Simulation summary

formula  space group  case  method  volume [Å3/atom]  experiment
GeSi5  Imm2  -  CHGNet 0.3.0 (machine-learned potential)  21  -
Cr₃Fe₃Sn₂  P6̄m2  -  PBE  14  -
BaSrZrTiO₆  F4̄3m  -  rigid-ion Morse (force field)  13  -
Y₃Sc₃GaN₇  R3m  -  PBE  13  -
CoCuAl₃  P3m1  -  PBEsol  14  -
Co6ZrSiGe5  P6mm  -  MACE-MPA-0 (machine-learned potential)  13  -
Mg₂Cu₃O₅  I4̄m2  at a pressure of 12 GPa  PET-OMat-S (machine-learned potential)  10  -
RbAu₄In₆  P6̄m2  -  r²SCAN  24  volume = 23.05 Å³/atom (293 K, diffraction)
CrMoCN  Cm  -  PBEsol  9  -
TmMn₁₂Fe  Fm3̄c  -  PBE  12  -
In5Ga3P3Sb5  Pm  +1.2% biaxial strain in the (100) plane  PET-OMAD-S (machine-learned potential)  29  -
La₂FeAlO₆  I4/m  (110) biaxial strain, ε = -1.5%  MACE-MPA-0 (machine-learned potential)  12  -
K₄As₃  Cmcm  -  PET-OMat-S (machine-learned potential)  34  -
Mn₄Ta₄Si₇  I4/mmm  -  PBE  13  -
Y₃In₃AlGaN₈  Cm  [001] axis strained uniaxially by -1.2%  LDA  12  -
TiWO5  Pmn21  -  CHGNet 0.3.0 (machine-learned potential)  14  -
1T-HfS2  P-3m1  -1.5% biaxial strain in the (0001) plane  PBE+D3(BJ)  21  -
Ti2AgCu  P4mm  -0.75% biaxial strain in the (001) plane  PBE  16  -
CuAu-ordered GaAlN₂  -  -  r²SCAN  11  -
LaScO₃  P3m1  at a pressure of 3 GPa  PBEsol  13  LaScO3 (Pnma) at ambient pressure: volume = 13.31 Å³/atom (diffraction)
In₃Ga₂N₃As₂  Imm2  -  PBE  19  -
SrHgF3  R3c  -  r²SCAN  19  -
Ge₂SbGaTe₅  P3m1  -  LDA  26  -
ZrTa₂TiSi₄  Pmmm  at a pressure of 1.5 GPa  PET-OMat-S (machine-learned potential)  16  -
WMoN₂  Pmma  (010) biaxial strain, ε = -1.2%  PBE  10  -
Cd2Zn3S5  R3m  -  Stillinger-Weber (force field)  22  -
In₄SbP₃  P4̄3m  -  PBEsol  27  -
HfPtS₄  P2/m  [001] axis strained uniaxially by -1.5%  MACE-MPA-0+D3(BJ) (machine-learned potential)  20  -
CdZn₄O₅  Cm  (001) biaxial strain, ε = +1.6%  MACE-MPA-0 (machine-learned potential)  13  -
antifluorite K₂Se  -  -  PET-MAD-S 1.6 (machine-learned potential)  37  volume = 37.69 Å³/atom (diffraction)
Ta3V7Ge6  P-62m  +4.5% biaxial strain in the (10-10) plane  PBE  16  -
WReS₂Te₂  P6̄m2  -  LDA  20  -